Simulation summary

Formula & Symmetry & Functional & Average volume per atom [Å^3/atom] & observed \\
\hline
monoclinic CuVF$_8$ & C2/m & r2SCAN+U & 14.1 & - \\
rhombohedral EuSiF$_6$ & R$\bar{3}$ & r2SCAN meta-GGA & 13.6 & - \\
Ag3CrClO4 & P4/nmm & DFT (PBE) & 16.5 & volume 16.10 Å³/atom (293 K, diffraction) \\
NiF3 & R-3 & PBE+U & 11.7 & - \\
4H-cadmium iodide & - & HSE06+D3 & 34.2 & CdI2 (P3m1): volume 35.48 Å³/atom (diffraction) \\
Rb2TaSbO6 & C2/m & r2SCAN meta-GGA & 16.6 & - \\
orthorhombic TlPbBiF$_6$ & Imm2 & r2SCAN meta-GGA & 17.6 & - \\
monoclinic CsIn$_2$SbO$_6$ & C2/m & r2SCAN meta-GGA & 19.3 & - \\
tetragonal Sr$_5$Cu$_2$F$_{12}$ & I4/mmm & r2SCAN+rVV10 & 15.7 & - \\
BaNi2F6 & P-31m & r2SCAN+U & 15.2 & - \\
monoclinic LuAcWO$_6$ & P2$_1$/m & r2SCAN meta-GGA & 15.1 & - \\
cubic Li$_2$PdH$_6$ & Fm$\bar{3}$m & r2SCAN meta-GGA & 8.3 & - \\
orthorhombic KNiF$_4$ & Pbam & r2SCAN+rVV10 & 13.2 & - \\
triclinic MnTa$_3$O$_5$ & P$\bar{1}$ & r2SCAN+U & 12.4 & - \\
orthorhombic Mn$_6$Ir$_2$N & Pmma & r2SCAN meta-GGA & 13.0 & - \\
orthorhombic iron(II) tantalate & Immm & DFT (PBE) & 12.4 & FeTa2O6 (P42/mnm): volume 11.52 Å³/atom (diffraction) \\